Compound, Space group, System, Functional, Remark, Result, measured
MgP2O6 (magnesium metaphosphate), "P-31m, No. 162", -, AFQMC, -, cohesive energy 5.225 eV/atom, -
Sc3C2, "P-3m1, No. 164", pressurized to 10 GPa, PBEsol, -, density of states within about 0.2 eV of the Fermi level 0.365 states/eV per atom, -
RbTaSI3Cl, "P1, No. 1", -, r2SCAN, doubtful: the cell and its end members may not have kept one structure, energy of mixing from RbTaSCl4 and RbTaSI4 in the C2 structure 12.52 meV/atom, -
1T-VSe2, P-3m1, +1.6% biaxial strain in the (0001) plane, HSE06+D3(BJ), -, lowest optical phonon at the zone centre (negative if imaginary) 151.8 cm⁻¹, -
CuSnAsSe, "R3m, No. 160", -, LDA, without LO-TO splitting, highest zone-center phonon 248 cm⁻¹, -
fluorite-type PtSn2, -, -, PBEsol, -, formation energy -0.5 eV per atom, -
W2CuAl5, "P4/mmm, No. 123", -, r2SCAN, -, formation energy -0.2 eV per atom, -
1T-Gd2CCl2, "P-3m1, No. 164", -, rVV10, -, volume 23 Å³ per atom, volume = 23.20 Å³/atom (diffraction)
Al3B2As5, "Imm2, No. 44", +1.5% equibiaxial strain in (100), HSE06, without LO-TO splitting, highest zone-center phonon 601 cm⁻¹, -
Zr3Ir2PdAl3, "P-62m, No. 189", -, PBEsol, -, density of states within about 0.2 eV of the Fermi level 0.454 states/eV per atom; shear modulus (Hill average) 55.16 GPa; Young's modulus (Hill average) 149.0 GPa; elastic constant C11 256.9 GPa; elastic constant C12 105.0 GPa; elastic constant C13 156.5 GPa, -
beta-cristobalite-type germanium oxide, "I-42d, No. 122", +2% equibiaxial strain in (001), PBEsol, -, volume 16 Å³ per atom, unstrained GeO2 (P42/mnm): volume = 9.22 Å³/atom (diffraction)
ordered Hg0.25Cd0.75S0.5Te0.5, "P3m1, No. 156", -, Stillinger-Weber (force field), -, bulk modulus 48 GPa, -
RhB (rhodium monoboride), "P-6m2, No. 187", -, r2SCAN, -, calculated band gap 0.0 eV, -
Hf8Rh2AgAu, "I4/mmm, No. 139", -3% equibiaxial strain in (110), HISS, -, "density of states within about 0.4 eV of the Fermi level 0.404 states/eV per atom; energy relative to the unstrained cell 24.04 meV/atom; mean in-plane stress, positive in tension -7.566 GPa", -
MnFe2Pt, R-3m, -, optB88-vdW, not the ground state; doubtful: it includes the strain energy of another functional's geometry, formation energy 0.1 eV per atom, -
LaGaSi2, "P-3m1, No. 164", -, HSE06, -, volume 22 Å³ per atom, -
SrPb2Bi, "P4/mmm, No. 123", -, vdW-DF3-opt1, -, lowest optical phonon at the zone centre (negative if imaginary) 39.41 cm⁻¹, -
NaCrTiS4, "Cm, No. 8", -, HSE06, -, shortest distance from Cr to its first shell of neighbours 2.404 Å; longest distance from Cr to its first shell of neighbours 2.422 Å, -
Ca2Sn3O8, C2/m, at 15 GPa, SOGGA11-X, -, calculated band gap 6.9 eV, -
Mg4Cu3AgAl4, "P2/m, No. 10", -, r2SCAN, -, volume 16 Å³ per atom, -
Ba2La2NaAgS6, Amm2, -, PBEsol, -, mean electronic relative permittivity 6.029; long-wavelength refractive index (mean over directions) 2.455, -
MnSb2 (manganese diantimonide), "I4/mcm, No. 140", -, PBEsol, -, volume 20 Å³ per atom, -
MgHfN2, I41/amd, -, DD-r2SCANH, -, calculated band gap 2.0 eV, -
Zn3SSeTe, "Cm, No. 8", [001]–[010] shear strain: +1.12%, r2SCAN, without LO-TO splitting, highest zone-center phonon 300 cm⁻¹, -
AlGaSbBi, "I2_12_12_1, No. 24", -, LDA, -, formation energy 0.0 eV per atom, -
CoIrGe2Si2, "R-3m, No. 166", -, HSE06, -, density of states within about 0.2 eV of the Fermi level 0.270 states/eV per atom, -
Mg2AuAg, P4/mmm, -, PBEsol, doubtful, Drude plasma energy (in the basal plane) 8.226 eV, -
Ti2Nb4Ni5Ru, "I4mm, No. 107", -, PET-OMat-S (machine-learned potential), doubtful: the cell and its end members may not have kept one structure, energy of mixing from TiNb2Ru3 and TiNb2Ni3 in the P4/mmm structure 1.730 meV/atom, -
Nb6Cr, "C2/m, No. 12", -0.5% axial strain in the [100] direction, GFN1-xTB (tight binding), -, "energy relative to the unstrained cell 0.139 meV/atom; uniaxial stress, positive in tension -0.472 GPa", -
LiTaSe2, "P-6m2, No. 187", -, RPA@r2SCAN, -, formation energy -1.1 eV per atom, -
ordered Hg0.2Zn0.8Te, "I-4m2, No. 119", [100]–[001] shear strain: +3.6%, r2SCAN, -, calculated smallest direct gap 1.078 eV, -
InGaBSb3, "Cm, No. 8", -, PBEsol, -, formation energy 0.2 eV per atom, -